With PET-OMat-S (machine-learned potential), we obtain for ZnGa2As2 (#65) (remark: without LO-TO splitting) a highest phonon wavenumber at q = 0 (without LO–TO splitting) of 159 cm^-1.
With rev-vdW-DF2, we obtain for ordered W0.5Mo0.5S2 (#187) (+1.5% uniaxial deformation along [0001], cell otherwise fixed) (remark: without LO-TO splitting) a highest phonon wavenumber at q = 0 (without LO–TO splitting) of 459 cm^-1.
Experiment gives AlB2 (P6/mmm) a highest zone-centre phonon of 980 cm⁻¹ (hexagonal AlB2-type, Raman scattering). With PET-OMAD-S (machine-learned potential), we obtain for AlB2 (#191) (remark: without LO-TO splitting) a highest phonon wavenumber at q = 0 (without LO–TO splitting) of 938 cm^-1.
Calculations on Mo2SeTe3 (P3m1) with DFT (LDA) (remark: without LO-TO splitting) yield a highest phonon wavenumber at q = 0 (without LO–TO splitting) of 318 cm^-1.
Calculations on ordered Na0.75Li0.25I (#215) with DFT-PBEsol (remark: without LO-TO splitting) yield a highest phonon wavenumber at q = 0 (without LO–TO splitting) of 269 cm^-1.
When unstrained BaTiO3 (P4mm) is measured, the highest zone-centre phonon is 515 cm⁻¹ (single crystal, Raman). Calculations on tetragonal BaTiO3 (P4mm) (-1% uniaxial strain along [100]) with SevenNet-l3i5 (machine-learned potential) (remark: without LO-TO splitting) yield a highest phonon wavenumber at q = 0 (without LO–TO splitting) of 570 cm^-1.
Calculations on TlIn2 (#191) (using the TlBi2 cell parameters) with DFT-PBE (remark: doubtful: differences from other cells or methods may come from unequal k-meshes, smearings or other settings; without LO-TO splitting) yield a highest phonon wavenumber at q = 0 (without LO–TO splitting) of 70 cm^-1.
With PET-OMat-S (machine-learned potential), we obtain for MoCoGe (#189) (remark: without LO-TO splitting) a highest phonon wavenumber at q = 0 (without LO–TO splitting) of 297 cm^-1.
Calculations on 1T-HfSe2 (P-3m1) (-1.5% biaxial strain in the (0001) plane) with PBE+D3(BJ) (remark: without LO-TO splitting) yield a highest phonon wavenumber at q = 0 (without LO–TO splitting) of 226 cm^-1.
Calculations on MnCoPtNi (#47) with SevenNet-0 (machine-learned potential) (remark: without LO-TO splitting) yield a highest phonon wavenumber at q = 0 (without LO–TO splitting) of 208 cm^-1.
With SevenNet-l3i5 (machine-learned potential), we obtain for HfSiC2 (#160) (remark: without LO-TO splitting) a highest phonon wavenumber at q = 0 (without LO–TO splitting) of 800 cm^-1.
With EAM (force field), we obtain for fluorite-type Al2Cu (at 5 GPa) (remark: without LO-TO splitting) a highest phonon wavenumber at q = 0 (without LO–TO splitting) of 252 cm^-1.